DFT results

1. GeCSi14 [Pm]: GFN1-xTB (tight binding) compression modulus 88 GPa
2. Ga₂AlSc₃N₆ [C2/m]: MACE-MPA-0 (machine-learned potential) compression modulus 177 GPa
3. Al₂Ga₂SiO₈ [Cm]: SevenNet-0+D3(BJ) (machine-learned potential) compression modulus 170 GPa
4. BiSbO₂Br₂ [Imma]: PBE+D3(BJ) compression modulus 40 GPa
5. zinc telluride (ZnTe): bond-order (force field) compression modulus 58 GPa [observed: bulk modulus 51 GPa]
6. CdZn3Se2Te2 [Cmm2]: DFT-PBE compression modulus 47 GPa
7. Na3LiGa4S8 [P-4]: PET-MAD-S 1.6 (machine-learned potential) compression modulus 38 GPa
8. Ge5C3 [P-43m]: DFT (LDA) compression modulus 142 GPa
9. SnGe₂Si₃C₆ [P-62m]: r²SCAN+rVV10 compression modulus 87 GPa
10. La2Pt4Ga3Al3 [P6/mmm]: PET-MAD-S 1.6 (machine-learned potential) compression modulus 107 GPa
11. AuK₂As [Cmcm]: DFT-PBEsol compression modulus 23 GPa
12. ordered CdS₀.₂Se₀.₈ [Imm2]: Stillinger-Weber (force field) compression modulus 55 GPa